DFT results

Calculations on InB5P3Sb3 (P3m1) with DFT-PBEsol yield a theoretical band gap of 0.0 eV.

With optB88-vdW, we obtain for GaP (Pa-3) a theoretical band gap of 0.2 eV. Experimentally, GaP (phase not stated) has a band gap of 2.25 eV (300 K, thermal band gap).

With DD-r²SCANH, we obtain for Al2O3 (Pbcn) a theoretical band gap of 9.4 eV. Experimentally, Al2O3 (R-3c) has a band gap of 9.6 eV (XPS valence edge plus core-level electron energy loss onset).

Calculations on AlIn2AsSb2 (I-4m2) (+4.5% biaxial strain in the (001) plane, other dimensions held) with DFT (LDA) yield a theoretical band gap of 0.0 eV.

Calculations on Lu2MgGeO6 (R3) (-1.2% biaxial strain in the (0001) plane) with DFT-HSE06 yield a theoretical band gap of 6.2 eV.

With mTASK, we obtain for In5AlP4As2 (P3m1) (+1.6% biaxial strain in the (0001) plane) a theoretical band gap of 1.6 eV.

With DFT-r2SCAN, we obtain for Mg7Se2Te5 (R3m) a theoretical band gap of 2.5 eV.

With DFT-HSE06, we obtain for delta1-MoN a theoretical band gap of 0.0 eV. Experiment gives MoN (hexagonal, ordered, P63mc) a band gap of 0 eV (a metal, no gap).

Calculations on CdMg3SSeTe2 (Cm) with HSEsol yield a theoretical band gap of 2.3 eV.

With DFT-HSE06, we obtain for Ca2Pd3Si (R-3m) (+1% biaxial strain in the (11-20) plane) a theoretical band gap of 0.0 eV.

Calculations on AlGaO3 (R3m) (at 1.5 GPa) with M06-2X yield a theoretical band gap of 8.1 eV. In the lab, AlGaO3 (alloy, R-3c) shows a band gap of 6.45 eV (film, XPS energy-loss onset).

With DFT-PBEsol, we obtain for V2TiSrO8 (P-3m1) (on the lattice of SrHfV2O8) a theoretical band gap of 2.3 eV.

With PBEsol+DMFT, we obtain for Mn5Mg2STe6 (R3m) (remark: not the ground state) a theoretical band gap of 2.1 eV.

With DD-RSH-CAM, we obtain for Al3PAsSb (Cm) (at 0.5 GPa) a theoretical band gap of 1.5 eV.

With HISS, we obtain for Au2BaP4 (Fddd) (+2% biaxial strain in the (010) plane) a theoretical band gap of 0.9 eV.

With DFT-HSE06, we obtain for Cu2TlKBr3Cl (P1) a theoretical band gap of 3.9 eV.

Calculations on Ca4SeSF4 (C2/m) with DFT-HSE06 yield a theoretical band gap of 4.2 eV.

Calculations on chalcopyrite ZnGeP2 (+3.38% shear strain between [100] and [001]) with HISS+SOC yield a theoretical band gap of 2.0 eV. Experiment gives unstrained ZnGeP2 (I-42d) a band gap of 2.0 eV (single crystal, absorption edge and electroreflectance).

With N12, we obtain for Rb2CsAt3 (P-3m1) a theoretical band gap of 3.0 eV.

Calculations on SrPb5Te6 (C2/m) with DFT-HSE06 yield a theoretical band gap of 1.5 eV.

With DFT-r2SCAN, we obtain for CdPb4STe4 (R-3m) (at 6 GPa) a theoretical band gap of 0.5 eV.

Calculations on Cs2TeCl4I2 (I4/mmm) with DFT-r2SCAN yield a theoretical band gap of 2.0 eV.

Calculations on Al3N2As (I-4m2) (on the lattice of Ga3N2As) with DFT-PBEsol yield a theoretical band gap of 0.0 eV.

Calculations on Zn4Cd4S5Se3 (R3m) (on the lattice of Mg4Zn4S5Se3) with DFT-HSE06 yield a theoretical band gap of 1.8 eV.

Calculations on Y2K2Se3S (Cm) with HISS yield a theoretical band gap of 3.4 eV.

With DFT-r2SCAN, we obtain for Co3BeTa2 (R-3m) (on the lattice of Ta2BeNb3) a theoretical band gap of 0.0 eV.

Calculations on wurtzite CdS (P6_3mc) (+1% biaxial strain in the (11-20) plane) with DFT-HSE06 yield a theoretical band gap of 2.1 eV. In experiments on unstrained CdS (P63mc), the band gap is 2.42 eV (bulk).

With TASK, we obtain for In2S3 (I4_1md) a theoretical band gap of 3.3 eV. In experiments on In2S3 (beta, tetragonal, I41/amd), the band gap is 2.0 eV (single crystal, optical absorption).

Calculations on SnAu2Mg (Pm) with DFT-r2SCAN yield a theoretical band gap of 0.0 eV.

With HSE12s, we obtain for ZnMoN2 (P63/mmc) (+1.5% biaxial strain in the (10-10) plane, other dimensions held) a theoretical band gap of 0.8 eV.

With BLYP, we obtain for In2Cu2Co (P3m1) a theoretical band gap of 0.0 eV.

Calculations on Th4N4I3Br (I4mm) with EV93 yield a theoretical band gap of 2.9 eV.